Calculated properties

crystal	space group	theory	result	measured
Sr3La2N4	C2/m, No. 12	DFT-HSE06	calculated smallest direct gap 0.45 eV; calculated band gap with SOC 0.21 eV; calculated min. direct gap (incl. SOC) 0.47 eV	-
Sr5Nb4O15	P-3m1, No. 164	DFT-HSE06	calculated smallest direct gap 4.12 eV; calculated band gap with SOC 4.05 eV	Sr5Nb4O15 (P-3c1): optical gap 4.04 eV (at an unstated temperature, from the onset of diffuse reflectance, on a powder)